Task: estimate the PET-OMAD-S (machine-learned potential) result for Au2In in P63/mmc.
Answer: volume 18.7 Å³ per atom

Q: What does r2SCAN0 give for 3R-MoSe₂ (-1.5% (0001) biaxial strain)?
A: The calculated Eg^dir is 2.934 eV.
Measurements on unstrained MoSe2 (P63/mmc) find a smallest direct gap of 1.54 eV (spectroscopic ellipsometry).

Q: What does r2SCAN give for Ta2Nb3As5 in C2/m?
A: The ΔHf is -0.32 eV per atom.

Q: What does HSE03 give for BaVS₃ (barium vanadium sulfide) in #194?
A: The calculated band gap is 0.00 eV.

Task: estimate the GLLB-SC result for ordered Mg₀.₅Zn₀.₅O in #6 (+2.25% shear, axes [001] and [010]).
Answer: electron effective mass m* 0.34 m0

Task: estimate the PET-MAD-S 1.6 (machine-learned potential) result for CuPt-ordered InAs₀.₅Sb₀.₅.
Answer: ΔHf -0.28 eV per atom

Task: estimate the PBE+U result for CsNiZrF7 in Cmcm.
Answer: a 6.563 angstrom, lattice parameter b 11.70 angstrom and c 8.193 angstrom

Q: What does r2SCAN give for Co₂TiO₅ (cobalt titanium oxide) in #63?
A: The calculated E_CBM − E_VBM over the mesh k-points only (may exceed the true Eg, taken as 0 if below 0.1 eV) is 0.73 eV.

Task: estimate the rVV10 result for ScNbGe2F6 in Amm2.
Answer: ΔHf -2.30 eV per atom

Q: What does HSE06 give for WVO₄ (tungsten vanadium oxide) in #65?
A: The calculated band gap is 0.00 eV.

Q: What does MACE-MPA-0 (machine-learned potential) give for ordered NiSi₀.₇₅Ge₀.₂₅ in #6 (remark: without LO-TO splitting)?
A: The top zone-centre optical mode is 360 cm-1.

Task: estimate the PET-OMat-S (machine-learned potential) result for Cs4PtPd in R-3m.
Answer: elastic modulus C44 4.99 GPa, polycrystalline Poisson's ratio ν (Hill average) 0.348, vL (polycrystal) 1.537 km/s, speed of sound (shear waves, polycrystal) 0.742 km/s and θD from the mean sound velocity 68.01 K

Q: What does rev-vdW-DF2 give for Bi2FeAlO6 in Pmm2 (+2% biaxial strain in the (001) plane) (remark: not the ground state)?
A: The largest local spin magnetic moment μ_spin is 3.907 μ_B, the strain energy is 7.303 meV atom⁻¹ and the average of the two in-plane principal stresses (tension taken as positive) is 4.566 GPa.

Q: What does PBEsol give for Cs₂RbI₃ (cesium rubidium iodide) in #139 (-1.5% strain applied along the [001] axis)?
A: The a is 5.346 angstrom, the c is 22.25 angstrom, the mass density is 3.824 g/cm3, the avg. NN distance rNN is 3.668 angstrom, the shortest Rb nearest-neighbour distance is 3.623 angstrom and the longest Rb bond length in the first coordination shell is 3.780 angstrom.

Task: estimate the HSE06@PBE result for an ultrathin sheet of PbBr₂ (lead bromide).
Answer: calculated band gap 3.56 eV

Task: estimate the MS2 result for CsCl-type RbI in Pm-3m (remark: doubtful: the smearing may have much effect on the result).
Answer: modulus of rigidity (Hill average) 6.10 GPa, modulus of elasticity (Hill average) 15.84 GPa, elastic modulus C11 23.24 GPa, elastic modulus C12 7.99 GPa, polycrystalline Poisson's ratio ν (Hill average) 0.298 and vL (polycrystal) 2.288 km/s
Experiment gives RbI (Fm-3m) a shear modulus of 5.03 GPa and a longitudinal speed of sound of 2.245 km/s (298 K). Experiment gives RbI (NaCl structure, Fm-3m) a Young's modulus of 13.04 GPa (polycrystal, 298 K, Voigt-Reuss-Hill average of single-crystal constants, from single-crystal elastic constants). Experiment gives RbI (rock salt, Fm-3m) a Poisson's ratio of 0.298 (300 K, Hill average of measured single-crystal constants, ultrasonic pulse).